Calculated properties

Formula, Space group, System, Theory, Remark, Result, lab value
chalcopyrite copper aluminum selenide, -, -, GLLB-SC, -, electron effective mass 0.16 electron masses, -
ordered Ba0.5Ca0.5Mn2Sb2, Pm, -, DFT-HSE06, -, calculated band gap 0.00 eV, -
GdCoGa2, Cmmm, -, MACE-MPA-0 (machine-learned potential), -, bulk modulus 84 GPa, -
FePd7, I4/mmm, -, PBEsol+DMFT, -, largest lasting moment of a d shell in the paramagnet 3.082 μB; largest instantaneous moment of a d shell 3.184 μB, -
Rh2ZnPdBi8, I4/mmm, -, DFT-PBEsol, -, lattice constant a 6.723 Å; lattice constant c 13.50 Å; density 11.15 g/cm³; mean distance to the nearest neighbour 2.891 Å, -
HgBe7S5Se3, P3m1, -, DFT-HSE06, -, calculated smallest direct gap 2.076 eV; hole mass (harmonic mean over directions) 0.711 m_e; median energy of the optical transitions 7.898 eV, -
Ir2Sb3N, P2_1, -, BLYP, doubtful: it includes the strain energy of another functional's geometry, formation energy 0.27 eV per atom, -
cubic caesium lead bromide, Pm-3m, +0.5% strain applied along the [110] axis, PET-MAD-S 1.6 (machine-learned potential), -, volume 41.9 Å³ per atom, unstrained CsPbBr3 (Pm-3m): volume = 40.45 Å³/atom (diffraction)
Ir2AgCu4, R3m, -, SevenNet-0 (machine-learned potential), -, bulk modulus 157 GPa, -
LaCoH5, Immm, at 2 GPa, DFT-PBEsol, -, volume 8.3 Å³ per atom, -
C8H2F4S4, C2/m, at 4.5 GPa, HSE06+D3, -, electron effective mass 1.78 electron masses, -
CoNi7, Fm-3m, -, SevenNet-0 (machine-learned potential), -, longitudinal speed of sound in a polycrystal 6.081 km/s; transverse speed of sound in a polycrystal 2.974 km/s; elastic Debye temperature 449.3 K, -
MoMn2Al5, I4/mmm, -1.5% strain applied along the [100] axis, DFT-HSE06, -, density of states within about 0.2 eV of the Fermi level 0.299 states/eV per atom; spin polarisation near the Fermi level -17.41 %; largest spin moment on one atom 3.644 μB, -
ScSF, P4/nmm, -, MS2, -, calculated smallest direct gap 1.141 eV, -
HfTaZr, I4mm, -, DFT-r2SCAN, -, volume 21.0 Å³ per atom, -
Mg2Hg3Zn2Te7, R3m, -2.25% isotropic strain within the (10-10) plane, WC, -, calculated band gap 0.29 eV, -